First-principles data

PET-OMAD-S (machine-learned potential) gives tin diselenide (space group Fd3̄m) a formation energy from the elements of -0.3 eV/atom. When SnSe2 (P-3m1) is measured, the formation enthalpy is -124.7 kJ/mol (298 K). PW91 predicts that FeB-type titanium monosilicide (remark: doubtful: it includes the strain energy of another functional's geometry) has a formation energy from the elements of -0.8 eV/atom. Measurements on it find a formation enthalpy of -164.6 kJ/mol, or -0.853 eV/atom (298 K). rev-vdW-DF2 predicts that a sheet of SnGeSe2 (space group P21/m) (1 layer) has a formation energy from the elements of -0.3 eV/atom. PET-MAD-S 1.6+D3(BJ) (machine-learned potential) predicts that Ti2Si3C5 (space group R3m) has a formation energy from the elements of -0.3 eV/atom. PET-MAD-S 1.6 (machine-learned potential) predicts that δ′-dititanium nitride has a formation energy from the elements of -1.5 eV/atom. Measurements on Ti2N (P42/mnm) find a formation enthalpy of -397.4 kJ/mol, or -1.373 eV/atom (handbook value quoted as experimental). r²SCAN+rVV10 predicts that wurtzite MgTe (space group P63mc) (remark: doubtful: it includes the strain energy of another functional's geometry) has a formation energy from the elements of -1.0 eV/atom. Experimentally, MgTe (P63mc) has a formation enthalpy of -208 kJ/mol (powder, tabulated experimental enthalpy). DFT (r2SCAN) predicts that In₄PN₃ (space group P4̄3m) has a formation energy from the elements of 0.0 eV/atom. DFT-PBE predicts that Ga2Al3As2Sb2P (space group Cm) has a formation energy from the elements of -0.3 eV/atom.